Simulation summary

Task: estimate the HSE06 result for germanium incorporated on the antimony sublattice (5-fold site) in a sheet of InSb2S4F (1 of 8 replaced).
Answer: theoretical largest spacing between adjacent energy levels near the Fermi level 1.145 eV, theoretical E_LUMO − E_HOMO 1.145 eV, net spin magnetization integrated over the cell 1 μ_B and largest local spin magnetic moment μ_spin 0.237 μ_B

Task: estimate the DD-RSH-CAM result for lithium incorporated on the nickel sublattice in cubic nickel orthogermanate (space group Fd-3m) (1 of 8 replaced).
Answer: theoretical largest spacing between adjacent energy levels near the Fermi level 3.419 eV, theoretical E_LUMO − E_HOMO 0.000 eV, net spin magnetization integrated over the cell 13 μ_B and largest local spin magnetic moment μ_spin 1.830 μ_B

Q: What does HSE06 give for monoclinic Ge2Sb4Se3Te5 (space group Cm)?
A: The theoretical largest spacing between adjacent energy levels near the Fermi level is 0.325 eV and the theoretical E_LUMO − E_HOMO is 0.325 eV.

Task: estimate the HSE06+D3 result for antimony incorporated on the bismuth sublattice (4-fold site) in tetragonal Bi2OS2 (space group P4/nmm) (5% Sb doping) (remark: doubtful: differences from other cells or methods may come from unequal k-meshes, smearings or other settings).
Answer: theoretical largest spacing between adjacent energy levels near the Fermi level 1.321 eV and theoretical E_LUMO − E_HOMO 1.321 eV
Experimentally, Bi2OS2 (P4/nmm) has an optical gap of 0.99 eV (from a Tauc plot that assumes a direct transition, at an unstated temperature, by diffuse reflectance, on a powder).

Q: What does HSE06 give for Gd substituting for Ta in LaTaO4 (space group Cmc21) (1 in 4)?
A: The theoretical largest spacing between adjacent energy levels near the Fermi level is 4.950 eV, the theoretical E_LUMO − E_HOMO is 4.950 eV, the net spin magnetization integrated over the cell is 7 μ_B and the largest local spin magnetic moment μ_spin is 6.841 μ_B.

Task: estimate the r2SCAN result for triclinic BiSrNO5 (space group P1).
Answer: theoretical largest spacing between adjacent energy levels near the Fermi level 2.367 eV and theoretical E_LUMO − E_HOMO 2.367 eV

Q: What does DD-PBE0 give for tin incorporated on the aluminum sublattice in tetragonal zinc aluminum selenide (space group I-42m) (1 of 10 replaced)?
A: The theoretical largest spacing between adjacent energy levels near the Fermi level is 1.270 eV, the theoretical E_LUMO − E_HOMO is 0.794 eV, the net spin magnetization integrated over the cell is 1 μ_B and the largest local spin magnetic moment μ_spin is 0.177 μ_B.
As measured, undoped ZnAl2Se4 (I-4) has a band gap of 3.52 eV (13 K, optical energy gap).

Q: What does HISS give for bismuth incorporated on the sulfur sublattice in tetragonal InAgMg2S4 (space group I-42m) (5% Bi doping)?
A: The theoretical largest spacing between adjacent energy levels near the Fermi level is 1.443 eV, the theoretical E_LUMO − E_HOMO is 1.443 eV, the net spin magnetization integrated over the cell is 1 μ_B and the largest local spin magnetic moment μ_spin is 0.327 μ_B.

Q: What does HISS give for Cl substituting for I in SrFeO6I (space group P312) (1 in 6) (remark: not the ground state)?
A: The theoretical largest spacing between adjacent energy levels near the Fermi level is 3.734 eV, the theoretical E_LUMO − E_HOMO is 3.734 eV, the net spin magnetization integrated over the cell is 30 μ_B and the largest local spin magnetic moment μ_spin is 4.233 μ_B.

Q: What does HSE06 give for phosphorus incorporated on the arsenic sublattice in tetragonal Al3CuAs2Se2 (space group P-4m2) (1 of 8 replaced)?
A: The theoretical largest spacing between adjacent energy levels near the Fermi level is 2.029 eV and the theoretical E_LUMO − E_HOMO is 2.029 eV.

Task: estimate the EV93 result for neutral copper at an interstitial site in monoclinic Ge7S2Se2Te3 (space group Cm) (cell size N_atoms = 56).
Answer: theoretical largest spacing between adjacent energy levels near the Fermi level 0.287 eV and theoretical E_LUMO − E_HOMO 0.000 eV

Task: estimate the r2SCAN+D3(BJ) result for a neutral oxygen vacancy (site 4 of 4) in monoclinic SnGe3O8 (space group P2/m) (cell size N_atoms = 48).
Answer: theoretical largest spacing between adjacent energy levels near the Fermi level 1.606 eV and theoretical E_LUMO − E_HOMO 1.606 eV

Task: estimate the HSE06 result for Cr substituting for Ag (site 1 of 2) in Ag3PS4 (space group Pmn21) (1 in 12).
Answer: theoretical largest spacing between adjacent energy levels near the Fermi level 1.397 eV, theoretical E_LUMO − E_HOMO 1.397 eV, net spin magnetization integrated over the cell 5 μ_B and largest local spin magnetic moment μ_spin 4.080 μ_B
Measurements on undoped Ag3PS4 (Pmn21) find an optical gap of 2.43 eV (at room temperature, by diffuse reflectance).

Task: estimate the r2SCAN result for Sr2ScRuO6 (space group R-3) (remark: not the ground state).
Answer: theoretical largest spacing between adjacent energy levels near the Fermi level 0.683 eV and theoretical E_LUMO − E_HOMO 0.683 eV

Q: What does HISS+SOC give for a neutral tellurium-on-zinc antisite in trigonal ZnCdTe2 (space group P3m1) (cell size N_atoms = 36)?
A: The theoretical largest spacing between adjacent energy levels near the Fermi level is 1.463 eV and the theoretical E_LUMO − E_HOMO is 1.463 eV.

Task: estimate the HSE06 result for indium incorporated on the lead sublattice (site 1 of 3) in monoclinic Sn3Pb3Se2Te4 (space group Cm) (1 of 9 replaced).
Answer: theoretical largest spacing between adjacent energy levels near the Fermi level 0.432 eV and theoretical E_LUMO − E_HOMO 0.000 eV